formula & space group & expt. & functional & result \\
\hline
γ-Ge$_3$N$_4$ & - & a = 8.213 Å (powder, X-ray diffraction), density 6.57 g/cm³ (γ, spinel) & LDA & lattice constant a 8.184 Å; density 6.638 g/cm³; mean distance to the nearest neighbour 1.914 Å \\
PtPdNi$_4$ & R$\bar{3}$m & - & PBE & lattice constant a 4.357 Å; lattice constant c 14.74 Å; density 11.02 g/cm³; mean distance to the nearest neighbour 2.384 Å \\
Mg$_2$GeSiO$_6$ & R3 & - & PBEsol & lattice constant a 4.860 Å; lattice constant c 13.65 Å; density 4.378 g/cm³; mean distance to the nearest neighbour 1.853 Å \\
Sc$_3$CoC$_4$ & Immm & a = 3.395, b = 4.375, c = 11.997 Å (high-temperature orthorhombic, single crystal, 300 K, single-crystal X-ray diffraction, on the paper's own axes) & PBEsol & lattice constant a 3.407 Å; lattice constant b 4.291 Å; lattice constant c 11.84 Å; density 4.639 g/cm³; mean distance to the nearest neighbour 1.861 Å; shortest distance from Co to its first shell of neighbours 2.031 Å \\